Calculated properties

## NbW3Mo6 (space group #38)
GGA-PBEsol results
remark: doubtful: it relaxed to a cell whose proportions differ from the given one's by over 8%
V/N: 16 Å3/atom

## A15 Nb3Ir
SCAN+rVV10 results
V/N: 17 Å3/atom
experiment: volume = 16.89 Å³/atom (diffraction)

## kotulskite (palladium monotelluride)
LDA results
V/N: 20 Å3/atom
experiment: volume = 21.17 Å³/atom (diffraction)

## CaAuAs (space group #36)
PET-OMat-S+D3(BJ) (machine-learned potential) results
V/N: 21 Å3/atom

## PtSi (space group C2/m)
r²SCAN results
V/N: 16 Å3/atom
experiment: PtSi (Pnma): volume = 14.95 Å³/atom (diffraction)

## NaLi2YP2 (space group #164)
PET-OMat-S+D3(BJ) (machine-learned potential) results
V/N: 17 Å3/atom

## Ge2Si (space group #44), -1.5% strain applied along the [001] axis
r²SCAN results
V/N: 22 Å3/atom

## Pt3CuAl2 (space group #156), +1.2% biaxial strain parallel to (0001)
GGA-PBEsol results
V/N: 15 Å3/atom

## Pt4AgTi5 (space group #47)
r²SCAN results
V/N: 16 Å3/atom

## CoCuAl2 (space group P4/mmm)
GGA-PBEsol results
V/N: 12 Å3/atom

## PbSi3CGe3 (space group #38)
HSE06 results
V/N: 19 Å3/atom

## Ag6In (space group #12)
r2SCAN+SOC results
V/N: 18 Å3/atom

## Pt2AgZn (space group #123), P = 6 GPa
HSE06 results
V/N: 15 Å3/atom

## RbSnTe2F (space group #11)
r²SCAN results
V/N: 31 Å3/atom

## MgZnSe2 (space group P-4m2)
WC results
V/N: 25 Å3/atom

## ScCu4Cd (space group #216)
LDA results
V/N: 14 Å3/atom